We ran r2SCAN on CdSnZn2O4 (Pmm2) and found that its electron effective mass m* is 0.36 m_e.
We ran r2SCAN on CaPtGa6 (P4/mmm) and found that its heat of formation is -0.52 eV per atom.
When IrMn7 (Fm-3m) is calculated with OFR2 (remark: doubtful), the calculated VBM–CBM gap is 0.00 eV.
When CsKMg2BiSb (Aem2) is calculated with r2SCAN, the heat of formation is -0.67 eV per atom.
When Zr3Ta3Ir2 (Pmm2) is calculated with MS-PBEl, the electronic density of states near the Fermi level (within about 0.2 eV) is 0.754 states/eV per atom.
When Sr2Sb2O2Se3 (C2/m) is calculated with PBEsol, the heat of formation is -1.56 eV per atom.
When Fe3As (Pm-3n) is calculated with PBEsol, the min. optical phonon freq. at Γ (imag. as negative) is 119.4 cm⁻¹.
When InAl3P2SbAs (Cm) is calculated with optPBE-vdW, the reciprocal of the direction-averaged inverse hole effective mass is 0.236 m_e.
When K2Ta2Se3S (P3m1) is calculated with PBEsol, the θD^el is 304.7 K.
We ran optB86b-vdW on Ba3SrAu2O (C2/m) and found that its electronic density of states near the Fermi level (within about 0.2 eV) is 0.764 states/eV per atom.
When ordered Sc0.2Al0.8N (Immm) (-1.2% (001) biaxial strain) is calculated with r2SCAN, the maximum first-shell Al–neighbour separation r_max is 2.096 Å and the relative change in the (001) interplanar spacing is 0.417 %.
We ran PBEsol+SOC on Y3CoZn2 (P4/mmm) and found that its net magnetic moment μ is 0.06 μB/atom.
When tetragonal calcium titanate perovskite (uniaxially strained by +2.4% along [100], zero transverse strain) is calculated with PBEsol, the calculated lowest direct band-gap energy E_dir is 2.246 eV. Measurements on unstrained CaTiO3 (orthorhombic perovskite, Pnma) find a smallest direct gap of 3.5 eV (Gamma-Gamma, approximate).
When TiNbV2N4 (P4/mmm) (on the lattice of ZrNbV2N4) is calculated with r2SCAN, the average distance from each atom to its closest neighbor is 2.164 Å and the average distance from the Ti site to its 6 nearest neighbors is 2.178 Å.
We ran mBEEF on Mg3PdGa3Sn2 (P-62m) (remark: doubtful: it includes the strain energy of another functional's geometry) and found that its heat of formation is -0.29 eV per atom.
We ran r2SCAN on CdSbTe2Cl (C2/m) and found that its mean atomic volume is 32.0 A^3/atom.
We ran LDA (VWN) on USiS (P4/nmm) (+2.4% (001) biaxial strain) and found that its electronic density of states near the Fermi level (within about 0.2 eV) is 1.808 states/eV per atom, its spin polarisation near the Fermi level is 65.80 % and its maximum spin magnetic moment on a single atom is 1.451 μB.
When Hf2PdN (Cmcm) is calculated with LDA (remark: doubtful: it includes the strain energy of another functional's geometry), the heat of formation is -1.43 eV per atom.
When PdCo3GeSi3 (R3) is calculated with PET-OMat-S (machine-learned potential), the heat of formation is -0.41 eV per atom.
When CS2 (P42/mnm) (at 6 GPa) is calculated with r2SCAN+D3(BJ) (remark: without LO-TO splitting), the top zone-centre optical mode is 1550 cm⁻¹. In the lab, CS2 (Cmce) at ambient pressure shows a highest zone-centre phonon of 1530 cm⁻¹ (ATR infrared).
We ran r2SCAN on tetragonal strontium stannate (I4/mcm) (+1.5% (001) biaxial strain) and found that its total energy per atom referenced to zero strain is 4.910 meV/atom and its mean in-plane stress (negative in compression) is 4.166 GPa.
When BaSrAu3 (Amm2) is calculated with SOGGA, the electronic density of states near the Fermi level (within about 0.2 eV) is 0.465 states/eV per atom.
We ran r2SCAN on MnFe2Pt2Ni5 (P4/mmm) and found that its electronic density of states near the Fermi level (within about 0.2 eV) is 0.921 states/eV per atom, its spin polarisation near the Fermi level is -56.76 % and its maximum spin magnetic moment on a single atom is 3.637 μB.
When C26H12F6N2S4 (P-1) is calculated with rVV10, the reciprocal of the direction-averaged inverse hole effective mass is 5.936 m_e.
We ran PBEsol on Cd2Zn2STe3 (R3m) (on the lattice of Mg2Zn2STe3) and found that its second-order elastic constant C44 is 15.70 GPa, its Poisson's ratio from the Hill-averaged bulk and shear moduli is 0.352, its speed of sound (longitudinal, polycrystalline) is 3.610 km s⁻¹, its vt (polycrystal) is 1.723 km s⁻¹ and its θD^el is 190.0 K.
When Ni2Cu3 (Immm) (biaxially strained by +2% in the (100) plane, cell otherwise fixed) is calculated with AM05, the electronic density of states near the Fermi level (within about 0.2 eV) is 1.005 states/eV per atom and the maximum spin magnetic moment on a single atom is 0.148 μB.
We ran r2SCAN on ordered NiGe1.5Si0.5 (Aem2) (at 1.5 GPa) and found that its mean atomic volume is 14.2 A^3/atom.
We ran TASK on NaScTi2O6 (R3) (constrained to the NaScPb2O6 lattice) and found that its calculated VBM–CBM gap is 4.17 eV.
When Cr4Mo3 (C2/m) is calculated with AM05, the electronic density of states near the Fermi level (within about 0.2 eV) is 0.766 states/eV per atom.
When ordered In0.5Ga0.5As (P3m1) (+2.4% (10-10) biaxial strain) is calculated with OFR2, the mean atomic volume is 26.0 A^3/atom.
We ran mBEEF on TaIr2 (Fd-3m) (constrained to the TaCo2 lattice) and found that its electronic density of states near the Fermi level (within about 0.2 eV) is 0.795 states/eV per atom.
When C9H5N (P-1) (at 2 GPa) is calculated with HSE06+D3(BJ), the calculated VBM–CBM gap is 3.69 eV.